First-principles data

BLYP gives SrPdP (P63/mmc, hexagonal) a density of states within about 0.2 eV of the Fermi energy of 0.595 states/eV per atom.
DFT-PBEsol gives the MgAgBi(001) surface (P4/nmm, tetragonal) (13.7 Å slab) a theoretical bandgap of 0.00 eV.
optB86b-vdW predicts that the Al_Ni^0 defect (next to 6 Al and 4 Ni) in CaNi5Al7 (Imm2, orthorhombic) (26-atom host supercell) has a density of states within about 0.4 eV of the Fermi energy of 0.405 states/eV per atom.
DFT-PBEsol gives Pb substituting for Tl in a sheet of CaTlI3 (1 in 6) a VBM depth below vacuum of 3.95 eV.
hybrid DFT (HSE06) gives ordered IrSbSe0.75S0.25 (R3, rhombohedral) a theoretical bandgap of 1.99 eV.
DFT-PBEsol gives Rh2CoSn (I4/mmm, tetragonal) a density of states within about 0.2 eV of the Fermi energy of 1.022 states/eV per atom, a mean Fermi velocity ⟨v_F⟩ of 2.630 10⁵ m/s, a spin polarisation near the Fermi level of -50.38 % and a maximum spin magnetic moment on a single atom of 1.706 μ_B.
r2SCAN+SOC predicts that the Ba_In^0 defect in BaInO3 (Pm-3m, cubic) (35-atom host supercell) has a density of states within about 0.4 eV of the Fermi energy of 0.613 states/eV per atom.
WC gives Cd substituting for Al (site 3 of 3) in In2Ga2Al3As7 (Cm) (1 in 9) a theoretical gap between the highest occupied and lowest unoccupied levels of 0.000 eV.
PET-MAD-S 1.6 (machine-learned potential) predicts that the (100) surface of CsRb4F5 (C2/m) (5.8 Å film) has a surface energy σ of 0.54 J/m².
HISS predicts that Au (Im-3m, cubic) has a theoretical bandgap of 0.00 eV. As measured, Au (Fm-3m) has a band gap of 0 eV (a metal, no gap).
DFT (LDA) gives the (10-10) surface of In5Bi (R32) (6.6 Å film) (remark: doubtful: it includes the strain energy of another functional's geometry) a surface energy σ of 0.47 J/m².
HSE12 predicts that a film with its surfaces parallel to the (10-10) planes of YbZnPb (≈8-Å-thick layer) has a theoretical bandgap of 0.00 eV.
EV93 predicts that ordered AuAlS0.5Te1.5 (P1, triclinic) has an electron effective mass m* of 0.42 m₀.
DFT (LDA) gives a neutral Ca vacancy in Ca2AgZn4Ge3 (P-4m2) (30-atom cell) a density of states within about 0.4 eV of the Fermi energy of 0.303 states/eV per atom.
hybrid DFT (HSE06) predicts that the Si_Ge^0 defect (next to 4 Ge) in ordered Ge0.6Si0.4 (I41/amd, tetragonal) (30-atom host supercell) has a theoretical widest band gap in the vicinity of the Fermi level of 0.965 eV and a theoretical gap between the highest occupied and lowest unoccupied levels of 0.965 eV. In experiments on Ge0.6Si0.4 (alloy, amorphous), the optical gap is 1.41 eV (film, hydrogenated alloy).
DFT (r2SCAN) gives the N_C defect (site 1 of 8) in NbSi3C4 (Pm, monoclinic) (1 out of 16) a density of states within about 0.4 eV of the Fermi energy of 0.214 states/eV per atom.